Calculations on ordered Sn0.5Ge0.5N in I-42d (at 4 GPa) with DFT (r2SCAN) yield a unit-cell parameter a of 5.519 angstrom, a unit cell dimension c of 7.325 angstrom, a volumetric mass density of 6.530 g/cc, a ⟨dNN⟩ of 2.027 angstrom, a minimum distance from Ge to its nearest neighbors of 1.858 angstrom and a maximum first-shell bond length around germanium of 1.858 angstrom.
With HSE06+D3(BJ), we obtain for hexagonal Gd2O3 in P-3m1 (-1.5% uniaxial strain along [1-100]) a maximum site-projected spin moment of 6.841 Bohr magnetons.
Calculations on Hf3AuZn2 in P-3m1 with DFT-PBE yield a density of states within about 0.2 eV of the Fermi energy of 0.951 states/eV per atom.
Calculations on ordered W0.5Mo0.5Se1.75Te0.25 in P3m1 with DFT (LDA) (remark: doubtful: it includes the strain energy of another functional's geometry) yield an E_form of -0.60 eV per atom.
With DFT (LDA), we obtain for delta-TaN in Fm-3m a V/N of 10.2 A^3/atom. As measured, TaN (P6/mmm) has a volume of 11.31 Å³/atom (diffraction).
Calculations on GeSi7 in P-43m (+1% uniaxial strain along [111]) with GFN1-xTB (tight binding) yield a V/N of 22.4 A^3/atom.
With DFT-PBE, we obtain for MoTi in R-3m (at 1.5 GPa) a density of states within about 0.2 eV of the Fermi energy of 1.254 states/eV per atom and a mean magnitude of the group velocity on the Fermi surface of 4.134 10⁵ m/s.
With PET-MAD-S 1.6 (machine-learned potential), we obtain for BaPd2CTe in P4mm a GH of 24.25 GPa, a modulus of elasticity (Hill average) of 64.63 GPa, an elastic stiffness constant C11 of 95.32 GPa, an elastic stiffness constant C12 of 40.08 GPa, an elastic stiffness constant C13 of 54.95 GPa and an elastic stiffness constant C33 of 88.61 GPa.
Calculations on SnGe2O6 in C222 with DFT-PBEsol yield a theoretical VBM–CBM gap of 2.47 eV.
With DFT (r2SCAN), we obtain for AlSc2P3 in P-6m2 (at 10 GPa) a V/N of 16.8 A^3/atom.
Calculations on ScNbO4 in P-4m2 with rSCAN (remark: doubtful) yield an electron effective mass of 0.68 mₑ.
Calculations on ordered In0.5Sc0.5N in P-4m2 with PW91 yield an electron effective mass of 0.28 mₑ.
With DFT-PBE, we obtain for LaCoO2S in Pmm2 a density of states within about 0.2 eV of the Fermi energy of 0.593 states/eV per atom, a spin polarization near the Fermi level of -20.74 % and a maximum site-projected spin moment of 0.369 Bohr magnetons.
With DFT (LDA), we obtain for SiC in P3m1 (+3.38% shear strain between [0001] and [1-100]) a strain energy of 6.004 meV atom⁻¹ and a tangential stress of 5.594 GPa.
Calculations on Al4Co in I4/m with DFT-PBEsol yield a unit-cell parameter a of 6.069 angstrom, a unit cell dimension c of 3.771 angstrom, a volumetric mass density of 3.990 g/cc, a ⟨dNN⟩ of 2.642 angstrom, a minimum distance from Al to its nearest neighbors of 2.633 angstrom and a maximum first-shell bond length around aluminum of 2.799 angstrom.
With optB88-vdW, we obtain for Te in C2/m (remark: doubtful: the k-mesh, or the interpolation on it, may be too coarse) a density of states within about 0.2 eV of the Fermi energy of 0.417 states/eV per atom and a mean magnitude of the group velocity on the Fermi surface of 6.938 10⁵ m/s.